First-principles data

1. ZrGeO$_{4}$ (space group P4/mmm, No. 123): DFT (PBEsol) atomic volume 10.1 Å3/atom; vs observed: ZrGeO4 (I41/a): volume = 10.41 Å³/atom (diffraction)